DFT results

Calculations on a two-dimensional structure of MoSSe with DFT-PBE yield a calculated lowest direct band-gap energy E_dir of 1.681 eV.
With DFT-PBE, we obtain for ordered W0.5Mo0.5O3 in P4mm (-0.5% biaxial strain in the (001) plane) a calculated lowest direct band-gap energy E_dir of 0.183 eV.
Calculations on Na2SiO3 in Cmc2_1 (+2% biaxial strain in the (010) plane, other dimensions held) with HSE06@PBE yield a calculated lowest direct band-gap energy E_dir of 5.776 eV.
Calculations on CsCuO2 in Cmcm (+1.5% biaxial strain in the (001) plane) with DFT-HSE06 yield a calculated lowest direct band-gap energy E_dir of 3.227 eV.
With DFT-PBE, we obtain for GaAl2B2N5 in R3m (-3.6% uniaxial strain along [0001]) a calculated lowest direct band-gap energy E_dir of 3.858 eV.
With PBE0@PBE, we obtain for LaLuTaNbO8 in P2 (+2% biaxial strain in the (010) plane) a calculated lowest direct band-gap energy E_dir of 6.444 eV.
With GW (G0W0@PBE), we obtain for InZnSiN3 in Cc a calculated lowest direct band-gap energy E_dir of 2.983 eV.
Calculations on Hf2ZrTiO8 in I-4 with PBE0 yield a calculated lowest direct band-gap energy E_dir of 5.949 eV.
Calculations on KPd2O3 in R-3m with SCAN yield a calculated lowest direct band-gap energy E_dir of 0.778 eV.
Experiment gives Ga1.5Al0.5O3 (alloy, monoclinic beta, C2/m) a band gap of 5.15 eV (film, XPS energy loss onset). Calculations on ordered Ga1.5Al0.5O3 in Cm with HSE06@PBE yield a calculated lowest direct band-gap energy E_dir of 4.512 eV.
Experiment gives unstrained LaAlO3 (R-3c) a band gap of 5.6 eV (single crystal, optical measurement). With DFT-HSE06, we obtain for cubic perovskite LaAlO3 (+4.5% biaxial strain in the (111) plane) a calculated lowest direct band-gap energy E_dir of 4.613 eV.
With DFT-PBE, we obtain for a sheet of WTe2 a calculated lowest direct band-gap energy E_dir of 1.062 eV.